DFT results

HSE06 run on monoclinic Sr2PtI [P21/m, monoclinic], (100)-oriented surface, 12.3 Å thick (remark: doubtful) finished: density of states within about 0.2 eV of the Fermi level = 0.278 states/eV per atom
PBEsol run on ScOBr, neutral Br vacancy in a sheet, 24-atom cell finished: height between the outermost atoms = 5.796 Å, mean outward shift of the defect site's first shell of neighbours = 0.034 Å, largest shift of a host atom = 0.121 Å
r2SCAN+D3(BJ)-ATM run on tetragonal ordered Cd0.8Hg0.2Te [I-4m2, tetragonal], (100)-oriented surface, 6.9 Å thick finished: calculated smallest direct gap = 1.563 eV; vs experiment: bulk Cd0.8Hg0.2Te (alloy, F-43m): band gap 1.05 eV (300 K, optical transmission)
PBEsol run on hexagonal BaCuBi [P-6m2, hexagonal], Ag_Cu, 1 out of 8 finished: density of states within about 0.4 eV of the Fermi level = 0.345 states/eV per atom
r2SCAN+D3(BJ) run on trigonal Pd3V2S8 [P-3m1, trigonal], two-dimensional structure, 2 monolayers finished: ionization energy = 6.9 eV
HISS run on monoclinic BaTiS4 [C2/c, monoclinic], (001)-oriented surface, 11.1 Å thick finished: electron affinity = 3.5 eV
r2SCAN+SOC run on cubic BaIrP [P213, cubic], Xe_i^{×}, 48-atom cell, chemical potentials of the pure elements (remark: doubtful: it includes the strain energy of another functional's geometry) finished: defect formation energy = 7.8 eV
LDA run on tetragonal Mg2Y3Sc [P4/mmm, tetragonal], V_Y^{×} (next to 8 Mg and 6 Y), supercell of 54 atoms finished: density of states within about 0.4 eV of the Fermi level = 1.406 states/eV per atom
HSE06 run on monoclinic Na3Tl2Br5 [C2/m, monoclinic] finished: shortest distance between two atoms = 2.849 Å
HSE06 run on tetragonal ZrAg2In [P4mm, tetragonal] finished: calculated band gap = 0.0 eV
PBEsol+D3 run on trigonal Al4Se3SCl4 [P3m1, trigonal] (remark: doubtful) finished: hole mass (harmonic mean over directions) = 0.971 m_e
PBEsol run on tetragonal barium cuprate (BaCuO2) [P4/mmm, tetragonal] finished: density of states within about 0.4 eV of the Fermi level = 0.325 states/eV per atom
BEEF-vdW run on NaTi2O4 [Fd-3m], neutral Na vacancy, 28-atom cell finished: density of states within about 0.4 eV of the Fermi level = 0.337 states/eV per atom
HSE06 run on α-PbO2-type SnO2 [Pbcn], B substituting for Sn, 1 in 8 finished: substitution energy = 2.7 eV
HSEsol run on monoclinic Bi3InS6 [P21/m, monoclinic], (010)-oriented surface, 8.0 Å thick finished: ionization energy = 6.1 eV
PBEsol run on rhombohedral Ti3AgS6 [R-3, rhombohedral], (11-20)-oriented surface, 11.7 Å thick finished: work function = 5.5 eV
HSE06 run on Co2NiRu5Ge2Si6 [P1] (remark: doubtful: it includes the strain energy of another functional's geometry) finished: energy of mixing from CoNi3GeSi3 and CoRu3GeSi3 in the R3 structure = 28.09 meV/atom
HSE12 run on tetragonal uranium dibismuthide (UBi2) [P4/nmm, tetragonal] (remark: not the ground state) finished: net moment = 0.7 μB/atom
r2SCAN run on monoclinic SrVO3 [P21/m, monoclinic], (010)-oriented surface, 5.9 Å thick finished: electron affinity = 2.0 eV
HSE06 run on Ti4GeC2Bi [P-6m2], (11-20) surface, 6.3 Å film finished: work function = 3.5 eV
PET-MAD-S 1.6 (machine-learned potential) run on NaLiZnSe2 [C2/m], (110) surface, 15.2 Å film finished: surface energy = 0.5 J/m2
r2SCAN run on tetragonal lanthanum tantalate (LaTaO4) [I41/a, tetragonal], (101)-oriented surface, 4.9 Å thick finished: mean distance to the nearest neighbour = 1.923 Å, distance between the film's outermost nuclei = 4.548 Å, shortest distance between two atoms = 1.834 Å
LDA run on orthorhombic Ta5Ru [Cmmm, orthorhombic], (010)-oriented surface, 6.8 Å thick finished: density of states within about 0.2 eV of the Fermi level = 1.075 states/eV per atom
r2SCAN run on Mg2V2O7 [C2/c], Ca substituting for Mg, 1 in 8 finished: lattice constant a = 7.175 Å, lattice constant b = 8.464 Å, lattice constant c = 10.27 Å, mean distance from the doped site to its 5 nearest neighbours = 2.335 Å, change in volume per atom = -2.296 %
PBEsol run on tetragonal Fe4Zn3 [I4/mmm, tetragonal] finished: lowest optical phonon at the zone centre (negative if imaginary) = 102.0 cm⁻¹
r2SCAN+SOC run on V15W [Cmmm], neutral V vacancy (site 1 of 7), 32-atom cell finished: density of states within about 0.4 eV of the Fermi level = 1.489 states/eV per atom
HSE06 run on tetragonal MgAl2SnAs4 [I-42m, tetragonal] finished: calculated band gap = 2.0 eV
HSE06 run on monoclinic Ba7Sb4O [C2/m, monoclinic], (001)-oriented surface, 9.7 Å thick finished: calculated band gap = 1.6 eV
EV93 run on orthorhombic strontium peroxide (SrO2) [Cmcm, orthorhombic], (100)-oriented surface, 10.3 Å thick finished: electron affinity = 1.6 eV
r2SCAN run on monoclinic Sr2Bi2O2S3 [C2/m, monoclinic], Cl_S (10-fold site), 1 out of 9 finished: lattice constant a = 13.11 Å, lattice constant b = 4.031 Å, lattice constant c = 9.465 Å, mean distance from the doped site to its 10 nearest neighbours = 3.275 Å, change in volume per atom = 1.390 %
sX-LDA run on hexagonal platinum disulfide (PtS2) [P63mc, hexagonal], two-dimensional structure, 2 monolayers finished: calculated smallest direct gap = 1.807 eV
PBEsol run on U2RuC2 [I4/mmm], (001) surface, 6.2 Å film finished: surface energy = 2.2 J/m2